NiFe3 (Fm-3m) by G0W0@PBEsol => PBEsol+G0W0 quasiparticle lifetime of electrons 2 eV above the Fermi level 2.7 fs, electron IMFP at 2 eV from PBEsol-based G0W0 0.9 nm, electron IMFP at 5 eV from PBEsol-based G0W0 1.0 nm, quasihole lifetime at 2 eV from one-shot GW on top of PBEsol 3.2 fs, hot-hole inelastic scattering length at 2 eV by G0W0 starting from PBEsol 0.6 nm, λ_maj/λ_min for 2 eV electrons (G0W0/PBEsol) 31.0
beta-titanium trichloride by Boltzmann equation in r²SCAN+U+rVV10 (remark: without scattering by spins) => r2SCAN+U BTE phonon thermal conductivity κph in the direction of poorest heat conduction at 300 K 0.92 W/m·K, ratio of maximum to minimum directional lattice thermal conductivity at 300 K from the Boltzmann transport equation with r2SCAN+U 15.94, Tr(κph)/3 at 300 K from the phonon Boltzmann equation at the r2SCAN+U level 5.52 W/m·K, average lattice thermal conductivity at 300 K for a grain size of 20 nm (r2SCAN+U+rVV10) 2.9 W/m·K
Pb4BaSe5 (I4/m) by r²SCAN+rVV10 => volume per atom 30.4 Å³/atom
Ba2HgB2O6 (Pnnm) by r²SCAN0 => calculated Eg^dir 5.33 eV, ρ_calc 4.76 g cm⁻³, decomposition energy (negative if stable) 39 meV/atom
IrPt2Se4 (R-3m) by r2SCAN meta-GGA => current spin polarization P (majority minus minority) 0.00 %, minimum directional plasma frequency 3.23 eV, plasma frequency maximized over polarization directions 5.12 eV, resistivity–MFP product 13.3 10⁻¹⁶ Ω m², (ρλ)_min (best transport axis) 10.8 10⁻¹⁶ Ω m², ρλ figure of merit along the least favorable axis 24.8 10⁻¹⁶ Ω m²
Sr2Cs2SbAsO6 (P3) by r2SCAN meta-GGA => ΔHf -2.19 eV per atom
half-Heusler BiRhHf by r²SCAN+rVV10 => volume per atom 21.4 Å³/atom
ordered Hf0.25Ti0.75O2 (P-4m2), temperature: 300, mass of: Hf, mass: 47.9 by Boltzmann equation in r²SCAN+U, with Hf's mass set to 47.9 => directionally averaged κL at 300 K from the r2SCAN+U phonon BTE with one element's mass altered 4.88 W/m·K, largest eigenvalue of the κl tensor at 300 K (Peierls–Boltzmann equation, r2SCAN+U, mass of one species rescaled) 6.24 W/m·K, lattice thermal conductivity along the least conductive direction at 300 K (BTE, r2SCAN+U, atomic mass of one element modified) 2.17 W/m·K, r²SCAN+U Boltzmann-transport phonon thermal conductivity anisotropy factor (maximum/minimum) at 300 K with one element's atomic mass altered 2.88, average κL without isotope scattering at 300 K (r2SCAN+U BTE, one element's mass changed) 4.89 W/m·K, mean phonon Γ/ω at 300 K (r2SCAN+U BTE, atomic mass of one species altered) 5.34 %
cubic barium zirconate (Pm-3m) by DFT (PBEsol) => ρ_calc 6.28 g cm⁻³, decomposition energy (negative if stable) -46 meV/atom; vs observed: density = 6.26 g/cm³ (pycnometry)
RaNiO3 (R-3m) by r²SCAN+U => volume per atom 13.4 Å³/atom
CdAg2SiTe4 (I-42m) by r²SCAN+rVV10 => volume per atom 31.0 Å³/atom
scheelite-type sodium perrhenate by r²SCANh => high-frequency dielectric constant 2.85, lowest zone-centre optical mode frequency 81 cm^-1, maximum phonon frequency ω_max at Γ (with NAC) 1013 cm^-1
PtIr4OsTa3Y3Sb6 (Pmm2) by r2SCAN meta-GGA => ΔHf -0.85 eV per atom
YSi3O (P-3m1) by HSE06 hybrid DFT => calculated Eg^dir 1.58 eV
ScAl(BO3)2 (R-3), temperature: 300 by Boltzmann equation in PET-MAD, on a structure that the potential relaxed and DFT didn't => MLIP-BTE fraction of phonon thermal conductivity arising from intermode tunneling at 300 K 2.14 %, relative contribution of four-phonon processes to the scattering of heat-carrying modes at 300 K, from the Boltzmann transport equation with a machine-learned potential 3.3 %, thermal-conductivity-weighted median phonon mean free path at 300 K from the BTE with a machine-learning interatomic potential 36.1 nm, phonon thermal conductivity along a at 300 K from the BTE with MLIP force constants 19.72 W/m·K, b-axis lattice thermal conductivity at 300 K (machine-learned interatomic potential, phonon BTE) 19.72 W/m·K, c-axis lattice thermal conductivity at 300 K from the Boltzmann transport equation with a machine-learned potential 18.84 W/m·K
Ta2Sn2O9 (P2/m) by r2SCAN meta-GGA => magnetic moment per atom 0.00 μB per atom
InCd2SbTe2 (Imm2) by r²SCAN+rVV10 => ΔHf -0.38 eV per atom
CuSc2N (P4/nmm) by r2SCAN meta-GGA => rigidity modulus 82 GPa, E 204 GPa
NiMgLi3O2F3 (P2/m) by r2SCAN meta-GGA => ΔHf -2.66 eV per atom
Pd4BaSb3 (Cmcm) by r2SCAN meta-GGA => ρ_calc 8.04 g cm⁻³, decomposition energy (negative if stable) 52 meV/atom, crystal binding energy relative to isolated atoms 3.92 eV per atom, DOS at EF 0.40 per eV per atom
FGaT (Fe3GaTe2) (P6_3/mmc) by DFT (PBEsol) => rigidity modulus 27 GPa, E 69 GPa
V2O5 (P4/n) by r²SCAN+U => volume per atom 12.6 Å³/atom; vs observed: V2O5 (Pmmn): volume = 12.65 Å³/atom (diffraction)
ordered Ga0.25Al0.75N (P-4m2), temperature: 300, grain: 20 by HSE06 hybrid DFT => c-axis lattice thermal conductivity at 300 K from the Boltzmann transport equation with HSE06 81.01 W/m·K
Sc3Ba8Sb5O24 (Pm-3m), gap: G0W0 by G0W0@r²SCAN (remark: may be a smaller cell's indirect gap) => calculated minimum direct G0W0 band gap without excitonic effects 3.50 eV